orthorhombic AlSb (aluminum antimonide) (#63); GGA-PBEsol; formation energy 0.01 eV/atom; vs observed: AlSb (F-43m): formation enthalpy = -50.4 kJ/mol
rhombohedral CdMnSSe (#160), -1% biaxial strain in the (0001) plane; SevenNet-0 (machine-learned potential); volume 20.5 Å³/atom
NaLiFe2Sb2 (P4mm), on the lattice of NaLiFe2As2; GGA-PBEsol; mean distance to the nearest neighbour 2.570 Å; mean distance from the Sb site to its 4 nearest neighbours 2.490 Å
rhombohedral LiNaClBr (#160); PBE0@PBE; computed band gap 6.38 eV
WMoN2 (P3m1); r²SCAN; density of states within about 0.2 eV of the Fermi level 0.625 states/eV per atom
orthorhombic In8SeSTe6 (#35), +1% uniaxial strain along [001]; GGA-PBE; energy relative to the unstrained cell 0.253 meV/atom; uniaxial stress, positive in tension 0.268 GPa
orthorhombic MnNiSSe (#26), -0.5% uniaxial strain along [100]; GGA-PBEsol; volume 17.0 Å³/atom
rhombohedral ScInN2 (#166), -1.5% uniaxial strain along [0001]; r²SCAN; lowest optical phonon at the zone centre (negative if imaginary) 144.1 cm⁻¹
trigonal ScB2N3 (#156); HSE; computed smallest direct gap 2.527 eV
monoclinic Ga2Al5As7 (#5), +3% biaxial strain in the (100) plane, other dimensions held; GGA-PBEsol; hole mass (harmonic mean over directions) 0.148 m_e; mean in-plane stress, positive in tension 4.367 GPa
trigonal In3GaSe3S (#156), +1.5% biaxial strain in the (0001) plane; PBE+D3(BJ); energy relative to the unstrained cell 3.148 meV/atom; mean in-plane stress, positive in tension 1.216 GPa
rhombohedral MgCdSnGeO6 (#146); optB88-vdW; hole mass (harmonic mean over directions) 2.064 m_e